Calculations on Pd₂AgSb (space group Fm3̄m) with r2SCAN+rVV10 yield a computed VBM–CBM gap of 0.00 eV.
With r2SCAN, we obtain for BaCa₃Te₄ (space group Pm3̄m) a hole eff. mass (directional harmonic avg.) of 0.366 m_e.
With r2SCAN+rVV10, we obtain for 1T-CrSe₂ a lowest q = 0 optical phonon frequency ν_opt (minus sign if imaginary) of 145.6 cm⁻¹.
Calculations on CsVAs₂ (space group Fd3̄m) with r2SCAN yield a volume of 36.1 Å^3/atom.
Calculations on NaAgZnSnS₄ (space group I4̄) with PBEsol yield an E_form of -0.59 eV/atom.
Experimentally, ZrO2 (P21/c) at ambient pressure has a band gap of 5.5 eV. Calculations on rutile-type ZrO₂ (P = 8 GPa) with HSE06 yield a computed VBM–CBM gap of 5.27 eV.
With PBEsol, we obtain for ZrNbAs2 (space group P63mc) a volume of 18.8 Å^3/atom.
With r2SCAN+rVV10, we obtain for Ti2Cd (space group I4/mmm) an E_form of -0.10 eV/atom.
Calculations on MnNi₂Pt₉ (space group P3̄m1) with r2SCAN yield a magnetization M of 0.66 μB per atom.
With HSE06, we obtain for InGa₆P₇ (space group R3m) a computed direct gap E_g,dir of 2.027 eV.
With WC, we obtain for Sc₂ZnC (space group P6₃/mmc) an electronic density of states near the Fermi level (within about 0.2 eV) of 0.950 states/eV per atom.
Calculations on NbRu₂RhAl₂ (space group P4mm) with PET-OMat-S (machine-learned potential) yield a lowest q = 0 optical phonon frequency ν_opt (minus sign if imaginary) of 105.5 cm⁻¹.
Calculations on TaO (space group R3̄m) (P = 8 GPa) with LDA yield a lowest q = 0 optical phonon frequency ν_opt (minus sign if imaginary) of 226.2 cm⁻¹.
Calculations on LaSbS2F2 (space group Pmn21) (+2.25% biaxial strain in the (001) plane, other dimensions held) with HSE06 yield a computed direct gap E_g,dir of 2.427 eV.
Calculations on Zr₃SiO (space group Cmcm) with PBEsol (remark: without LO-TO splitting) yield a maximum zone-center phonon frequency (no LO-TO splitting) of 468 cm⁻¹.
When unstrained TiO2 (anatase, I41/amd) is measured, the highest zone-centre phonon is 639 cm⁻¹ (powder, Raman). Calculations on anatase (TiO₂) (under uniaxial strain of -0.8% in the [001] direction) with Buckingham (force field) (remark: without LO-TO splitting) yield a maximum zone-center phonon frequency (no LO-TO splitting) of 823 cm⁻¹.